{"formula": "Hf(SeO3)2 (hafnium selenite)", "sg": "P-3", "xc": "r²SCAN+D4", "V/N [Å^3/atom]": 15.2}
{"formula": "ZrSnO4", "sg": "Pca2_1", "xc": "DFT-r2SCAN", "mass density [g/cm^3]": 6.22, "energy above the convex hull of competing phases [meV atom⁻¹]": 33, "atomisation energy per atom [eV/atom]": 6.16}
{"formula": "MnRh2O4", "sg": "Fd-3m", "xc": "r²SCAN+U", "net spin moment [μB/atom]": 0.00}
{"formula": "TiAl7", "sg": "P4/mmm", "case": "(112) surface", "xc": "DFT-r2SCAN", "electron work function [eV]": 4.22}
{"formula": "W3Si2O13", "sg": "P31m", "xc": "r²SCAN+U", "net spin moment [μB/atom]": 0.00}
{"formula": "testibiopalladite (PdSbTe)", "xc": "r²SCAN+rVV10", "formation energy [eV/atom]": -0.38}
{"formula": "Cu7AgP16", "sg": "P1", "case": "temperature: 600, bands: hse06, carriers: holes, doping: 19", "xc": "perturbation theory (r²SCAN)", "ε∞ used in AMSET": 14.3}
{"formula": "Ba2La4CuPtO10", "sg": "Cmmm", "xc": "r²SCAN+U", "V/N [Å^3/atom]": 15.5}
{"formula": "Cs2RbCa2VMo2O12", "sg": "C2/c", "case": "temperature: 300", "xc": "DFT-HSE06", "HSE06 lattice thermal conductivity κ_lat in the c direction at room temperature from the phonon Boltzmann equation [W/m·K]": 0.72}
{"formula": "Au5CdSi", "sg": "P4/mmm", "xc": "DFT-r2SCAN", "G [GPa]": 27, "E [GPa]": 75}
{"formula": "Y4C2F", "sg": "Imma", "xc": "phonons alone in r²SCAN, at 300 K", "r2SCAN electron mean free path at room temperature, including any spin-orbit correction [nm]": 5.0, "phonon-limited electrical resistivity at room temperature [uOhm cm]": 50.20}
{"formula": "Li2In3Sn3", "sg": "I-4m2", "xc": "DFT-r2SCAN", "root-mean-square band velocity at EF [10⁵ m/s]": 7.30, "plasma frequency ωp along a [eV]": 3.80, "plasma frequency ωp along b [eV]": 3.80, "ωp (E ∥ c) [eV]": 3.39}
{"formula": "NiP3", "sg": "Im-3", "xc": "anisotropic Eliashberg theory in r²SCAN", "anisotropic Migdal–Eliashberg critical temperature Tc (r²SCAN, SOC-corrected where applicable) [K]": 5.2}
{"formula": "ErHg2(10-11) surface", "sg": "P6/mmm", "xc": "DFT-r2SCAN", "γ_surf [J/m^2]": 0.85}
{"formula": "BaTaO2N (barium tantalum oxynitride)", "sg": "Pmc2_1", "experimental value": "BaTaO2N (alloy, Pm-3m): band gap 1.89 eV (diffuse reflectance)", "xc": "r²SCANh", "calculated direct gap Eg^dir [eV]": 2.66, "calculated band gap including spin-orbit coupling [eV]": 2.54, "mass density [g/cm^3]": 8.61, "energy above the convex hull of competing phases [meV atom⁻¹]": -38}
{"formula": "GaB4N4", "sg": "P-6m2", "xc": "r²SCAN+rVV10, from the optical spectrum", "plasma frequency of the conduction electrons [eV]": 4.77}